[DFT-LDA] N5Nb4Zr (space group R-3m), under 6 GPa: cell volume per atom = 10.4 Å^3/atom
[PET-OMAD-S+D3(BJ) (machine-learned potential)] MgO3Zn2 (space group Cmc21), biaxially strained by +1% in the (010) plane: cell volume per atom = 11.7 Å^3/atom
[SevenNet-0 (machine-learned potential)] PbZr3C2Ge2 (space group Cmm2) (remark: doubtful: it relaxed to a cell whose proportions differ from the given one's by over 8%): cell volume per atom = 22.3 Å^3/atom
[PET-OMAD-S (machine-learned potential)] Ge3Sn (space group P3m1): cell volume per atom = 25.6 Å^3/atom
[MACE-MPA-0 (machine-learned potential)] Au2SiP2 (space group Cmcm): cell volume per atom = 19.9 Å^3/atom
[DFT (PBE)] cubic FeLaO3 (space group Pm-3m): cell volume per atom = 11.7 Å^3/atom [experimental value: FeLaO3 (Pnma): volume 12.10 Å³/atom (50 K, diffraction)]
[PET-OMat-S (machine-learned potential)] Sc6InN7 (space group R-3m), +0.75% uniaxial strain along [11-20]: cell volume per atom = 11.8 Å^3/atom
[PET-OMat-S (machine-learned potential)] AgNb2Ni3 (space group R-3m): cell volume per atom = 14.2 Å^3/atom
[DFT (PBEsol)] Cu2CoSnS4 (space group Fmm2): cell volume per atom = 18.7 Å^3/atom [experimental value: Cu2CoSnS4 (I-42m): volume 19.63 Å³/atom (diffraction)]
[EAM (force field)] Fe3Pt4Ni5 (space group Pmmm), +1.2% uniaxial strain along [001]: cell volume per atom = 12.0 Å^3/atom
[DFT (r2SCAN)] Cr3MoO12 (space group P4mm): cell volume per atom = 13.8 Å^3/atom
[GFN1-xTB (tight binding)] BeGa2O4 (space group P21/m), biaxially strained by +2.4% in the (001) plane: cell volume per atom = 12.1 Å^3/atom